C11b WSi2: theory against experiment

C44. Measurements give 211.6 GPa. Calculations give 204 GPa with SCAN, 199 GPa with rev-vdW-DF2, 229 GPa with r2SCAN+D3, 244 GPa with r2SCAN0, 194 GPa with rVV10, 228 GPa with DFT-HSE06, 197 GPa with B3LYP, 211 GPa with DFT-PBEsol, 232 GPa with PBE0, 215 GPa with DFT (LDA), 220 GPa with DFT-r2SCAN, 204 GPa with BEEF-vdW, 231 GPa with r2SCANh and 199 GPa with DFT-PBE.

Debye temperature. In the lab it is 625 K (single crystal, from elastic constants, from pulse-echo elastic constants at room temperature) and 715 K. Calculations give 618 K with DFT-PBEsol, 362 K with SevenNet-0 (machine-learned potential), 581.8 K with PET-MAD-S 1.6 (machine-learned potential), 605.7 K with DFT-PBE, 631 K with DFT-r2SCAN and 625.4 K with DFT (LDA).

Shear modulus. Measurements give 204 GPa. Calculations give 205 GPa with AM05, 218 GPa with r2SCANh, 205 GPa with DFT (LDA), 199.5 GPa with DFT-PBEsol, 189.6 GPa with DFT-PBE, 208 GPa with DFT-r2SCAN, 216 GPa with DFT-HSE06, 216 GPa with r2SCAN+D3, 161 GPa with vdW-DF2, 160.2 GPa with PET-OMat-S (machine-learned potential), 219 GPa with PBE0, 161 GPa with BLYP, 190 GPa with rev-vdW-DF2 and 186 GPa with revPBE.